Simulation summary

orthorhombic Th3Rh3AlGa2 (space group Amm2) | PET-MAD-S 1.6 (machine-learned potential) | volume: 20.4 Å³ per atom
monoclinic GeSn3Si2N8 (space group Pm) | DFT-PBEsol | volume: 13.7 Å³ per atom
rock-salt TiN (space group Fm-3m) | PET-MAD-S 1.6 (machine-learned potential) | volume: 9.5 Å³ per atom [lab value: volume 9.51 Å³/atom (diffraction)]
Yb2SeS (space group P4/mmm) | PET-OMat-S (machine-learned potential) | volume: 21.2 Å³ per atom
cubic BaSrMgWO6 (space group F-43m) | DFT-PBE | volume: 13.3 Å³ per atom
cubic BiCl3 (space group Pm-3m) | PET-MAD-S 1.6 (machine-learned potential) | volume: 39.4 Å³ per atom [lab value: BiCl3 (Pna21): volume 27.58 Å³/atom (diffraction)]
orthorhombic FeNi3Si2 (space group Amm2) | DFT-PBEsol | volume: 10.5 Å³ per atom
monoclinic CoNiPd2Ge2Si2 (space group Pm) | DFT-PBEsol | volume: 14.1 Å³ per atom
orthorhombic HfZrPdPtSi2 (space group Pmc21) | DFT-PBEsol | volume: 15.9 Å³ per atom
tetragonal GeO2 | DFT (LDA) | volume: 9.2 Å³ per atom [lab value: volume 9.22 Å³/atom (diffraction)]
α-cristobalite SiO2 (space group P41212) | non-SCC DFTB (tight binding) | volume: 13.5 Å³ per atom [lab value: volume 14.27 Å³/atom (diffraction)]
orthorhombic Pb2SnSe3 (space group Immm) | PET-MAD-S 1.6 (machine-learned potential) | volume: 28.9 Å³ per atom
tetragonal BaCaHf2O6 (space group I-42m) | r2SCAN+D3(BJ)-ATM | volume: 13.6 Å³ per atom
orthorhombic PdNi (space group Pmmn) | DFT-PBE | volume: 13.3 Å³ per atom
CdZnS2 (space group P-4m2) | DFT-PBEsol | volume: 21.9 Å³ per atom
scheelite-type HfGeO4 | DFT-PBEsol | volume: 10.2 Å³ per atom [lab value: volume 10.34 Å³/atom (diffraction)]